Computed values

At the HSE level, La2CuGeAl6 (P4mm) shows a volume of 20.2 Å³ per atom. At the DFT-LDA level, CdIn<sub>5</sub> (P4/mmm) shows a volume of 24.1 Å³ per atom. According to BEEF-vdW, Zr<sub>2</sub>SiAsTe<sub>2</sub> (P-4m2) (+0.75% isotropic strain within the (001) plane) has a volume of 24.4 Å³ per atom. Experiment gives unstrained ZnS (4-layer polytype, P63mc) a volume of 19.81 Å³/atom (diffraction). At the r²SCAN level, 4H-ZnS (-1% [11-20] uniaxial strain) shows a volume of 19.5 Å³ per atom. At the PET-OMAD-S (machine-learned potential) level, Hf<sub>3</sub>As<sub>4</sub> (I-43d) shows a volume of 18.6 Å³ per atom. According to vdW-DF-cx, BaCa<sub>3</sub>Te<sub>4</sub> (Pm-3m) has a volume of 34.6 Å³ per atom. At the r²SCAN level, BaAg<sub>2</sub>Sn (R-3m) shows a volume of 28.6 Å³ per atom. At the PET-MAD-S 1.6 (machine-learned potential) level, IrPdCuGa (F-43m) shows a volume of 13.4 Å³ per atom. When unstrained Ga2Se2Te (I41md) is measured, the volume is 28.26 Å³/atom (diffraction). According to HSEsol, Ga<sub>2</sub>Se<sub>2</sub>Te (I4<sub>1</sub>md) (-3% [001] uniaxial strain) has a volume of 27.5 Å³ per atom. In the lab, LiCu2Si (Fm-3m) shows a volume of 12.04 Å³/atom (diffraction). At the HSE12s+SOC level, LiCu<sub>2</sub>Si (Fm-3m) shows a volume of 12.0 Å³ per atom. At the rev-vdW-DF2 level, B<sub>2</sub>AsN (P-4m2) shows a volume of 9.6 Å³ per atom. According to SOGGA, SrCaPt<sub>2</sub>Ga<sub>2</sub> (P-3m1) has a volume of 21.4 Å³ per atom. According to r2SCAN+D4, BSe (R-3m) (-0.8% isotropic strain within the (0001) plane) (remark: doubtful: the cell may not be fully relaxed) has a volume of 16.0 Å³ per atom. According to r²SCAN, Pb3Hf2O7 (I4/mmm) has a volume of 14.9 Å³ per atom. According to GAM, Ba<sub>3</sub>SrGa<sub>4</sub>Si<sub>4</sub> (P-6m2) has a volume of 27.0 Å³ per atom. At the r²SCAN level, MnRuBi<sub>4</sub> (P2/m) (remark: not the ground state; doubtful) shows a volume of 25.9 Å³ per atom.